Calculated properties

K2PdSi5S12 (I4/mcm), P_S center
functional: r²SCAN
width of the acceptor-related luminescence band at room temperature: 0.37 eV
HR factor of the defect: 7.1

ordered Rb0.5K0.5Se (P-62m)
functional: G0W0 from r2SCAN
bandgap calculated with G0W0: 3.20 eV

Zr4PbC3Bi (P3m1)
functional: r2SCAN+rVV10
net magnetic moment μ: 0.0 μ_B/atom

CsCuSnS3 (cesium copper tin sulfide) (P-4m2)
functional: r2SCAN+rVV10, with faces that a learned potential relaxed and DFT didn't
energy of formation of a 5 nm nanocrystal based on surface slabs optimised with an ML potential instead of DFT: -0.718 eV atom⁻¹

Ag2CdSiS4 (Pmn2_1)
functional: HSE06
calculated bandgap: 2.2 eV
measured: band gap = 2.56 eV (powder, diffuse reflectance)

HfSn2O6 (hafnium tin oxide) (P4_2/mnm)
functional: HSE06
calculated bandgap: 4.2 eV

Zn2TeSe (R3m)
functional: r²SCAN
crystallographic density D_x: 5.46 g/cm3
decomposition energy (negative if stable): 31 meV/atom
cohesive energy per atom: 2.61 eV atom⁻¹

Ir2ZnTe (iridium zinc telluride) (P4/nmm)
functional: r²SCAN
modulus of rigidity: 33 GPa
modulus of elasticity in tension: 78 GPa

Li3TaO4 (I-43m)
functional: DD-r2SCANH with spin-orbit coupling
calculated bandgap: 7.5 eV
measured: Li3TaO4 (alloy, Fm-3m): band gap = 4.65 eV

Mo2Sb2O11 (P-1)
functional: r²SCAN
crystallographic density D_x: 5.64 g/cm3
decomposition energy (negative if stable): 26 meV/atom
cohesive energy per atom: 4.91 eV atom⁻¹

La2Sc2O5 (lanthanum scandium oxide) (Imma)
functional: r²SCAN
V/N: 15 Å^3/atom

Cs2CrO4 (caesium chromate) (Pnma), (111) surface plane, no spin
functional: r²SCAN
surface energy: 0.3 J m-2